SiO2 (#141) / PBEsol / E_f: -2.76 eV per atom; vs measured: SiO2 (phase not stated): formation enthalpy -908.3 kJ/mol (298 K)
layered LiCoO2 (R-3m) / PBEsol / E_f: -1.58 eV per atom; vs measured: formation enthalpy -679.6 kJ/mol (powder, 300 K)
Cu3Al2RhO6 (#12) / PBEsol / E_f: -1.68 eV per atom
Ca4TeSe3 (#221) / PBEsol / E_f: -1.91 eV per atom
HfTiCN (#123) / PBE / E_f: -1.37 eV per atom
HfNbN (#129) / LDA / E_f: -1.55 eV per atom
NbVN2 (P-6m2) / MACE-MPA-0 (machine-learned potential) / E_f: -0.93 eV per atom
Ti2VCN2 (P3m1) / r2SCAN / E_f: -1.46 eV per atom
RhPtRuAl3 (#99) / PBE / E_f: -0.94 eV per atom
ZrWC2 (#187) / PBEsol / E_f: -0.47 eV per atom
NiAg2Al (#216) / PBE (remark: doubtful: it includes the strain energy of another functional's geometry) / E_f: -0.03 eV per atom
Mg3N (#182) / PBEsol / E_f: -0.28 eV per atom
BaSn5 (#191) / PBE / E_f: -0.24 eV per atom
TaTiC2 (#166) / LDA / E_f: -0.87 eV per atom
Ta2TiC3 (#164) / PBE / E_f: -0.77 eV per atom
ScMgGe (#194) / PBE (remark: doubtful: it includes the strain energy of another functional's geometry) / E_f: -0.46 eV per atom